Computed values

formula; space group; system; functional; remark; result; experiment
MnSbS2Br; C2/m, #12; -3% (001) biaxial strain; DFT-r2SCAN; -; "cell parameter a 12.34 Å; lattice parameter b 3.731 Å; cell parameter along the c axis 9.883 Å; theoretical density 4.683 g/cm³; average distance from each atom to its closest neighbor 2.551 Å; min. Sb–1NN distance 2.495 Å"; MnSbS2Br (C2/m): a = 12.669, b = 3.851, c = 9.585 Å (diffraction, on the paper's own axes)
CoGeF4; C2/c, #15; pressure: 3 GPa; DFT-r2SCAN; -; largest local spin magnetic moment μ_spin 2.663 μ_B; -
TiFe4Ir; F-43m, #216; +2.4% strain along [001], no Poisson relaxation; MACE-MPA-0 (machine-learned potential); -; "strain energy 5.640 meV per atom; uniaxial stress (+ tensile, − compressive) 5.879 GPa"; -
La2Co2Ga; R-3m, #166; -; MACE-MPA-0 (machine-learned potential); without LO-TO splitting; highest-frequency Γ mode without LO–TO splitting 230 cm⁻¹; -
RbLiAuBr4; Pmmm, #47; -; DFT (LDA); -; volume 28 Å³ per atom; -
RhSn2; Cmce; +2% biaxial strain in the (010) plane; HSE12; -; volume 21 Å³ per atom; unstrained RhSn2 (I4/mcm): volume = 19.25 Å³/atom (diffraction)
Ag2AlTlS4; I-4, #82; -; PET-OMat-S (machine-learned potential); -; volume 24 Å³ per atom; -
t-selenium; -; +3% [11-20] uniaxial strain; MACE-MPA-0+D3(BJ) (machine-learned potential); -; "strain energy 0.992 meV per atom; uniaxial stress (+ tensile, − compressive) 0.367 GPa"; -
Ti6MoCu; Pmmm, #47; -; EAM (force field); doubtful: it relaxed to a cell whose proportions differ from the given one's by over 8%; B0 123 GPa; -
NbB3; R-3m, #166; -; DFT-r2SCAN; -; mean density of states in a window of roughly ±0.2 eV centred on EF 0.089 states/eV per atom; -
21R-silicon carbide; -; -3% strain along [1-100], no Poisson relaxation; DFT-PBEsol; -; "strain energy 14.98 meV per atom; uniaxial stress (+ tensile, − compressive) -15.65 GPa"; -
AgCo2Cu2Al5; C2/m, #12; -; DFT (LDA); -; mean density of states in a window of roughly ±0.2 eV centred on EF 0.458 states/eV per atom; -
L10 VRh; -; -; DFT-HSE06; -; "mean density of states in a window of roughly ±0.2 eV centred on EF 0.657 states/eV per atom; average electron speed at the Fermi level 7.405 10⁵ m/s"; -
LiAgAl2Sn2Se8; Imm2, #44; +1% [001] uniaxial strain; PET-OMat-S (machine-learned potential); -; volume 24 Å³ per atom; -
double perovskite tricalcium tungstate; -; +0.5% (100) biaxial strain; DFT-HSE06; -; calculated band gap 4.7 eV; unstrained Ca3WO6 (P21/c): band gap = 3.6 eV (powder, diffuse reflectance)
HfCdGa2; P4/mmm; on the lattice of HfZnGa2; DFT-PBEsol; -; "average distance from each atom to its closest neighbor 2.822 Å; ⟨dNN⟩ (Cd site, 12-fold coordination) 2.832 Å"; -
arsenic (As); Imma, #74; -; PBEsol+D3(BJ); -; mean density of states in a window of roughly ±0.4 eV centred on EF 0.129 states/eV per atom; -
Ti5Pt4Al; P4/mmm, #123; -; DFT-r2SCAN; -; heat of formation -0.8 eV atom⁻¹; -
Ba3Cu6SiGe2; C2/m, #12; +1.5% (001) biaxial strain; DFT-r2SCAN; doubtful; strain energy 5.660 meV per atom; -
BaPdP; P6_3/mmc, #194; -; vdW-DF-cx; -; mean density of states in a window of roughly ±0.2 eV centred on EF 0.680 states/eV per atom; -
C6H8O4; P1; at 4 GPa; MN12-SX; -; calculated band gap 4.6 eV; -
NbMoSiC3; P3m1, #156; P3m1 atomic arrangement with 36% mixed pairs; DFT-r2SCAN; -; volume 12 Å³ per atom; -
SrSnTi2O6; R3, #146; at the lattice parameters of SrSnHf2O6; v2-sregTM; -; hole effective mass mh* harmonically averaged over directions 1.276 m₀; -
BaGa2Se4; Cccm; +1.5% biaxial strain in the (010) plane; DFT-r2SCAN; -; effective mass of electrons 0.40 m₀; -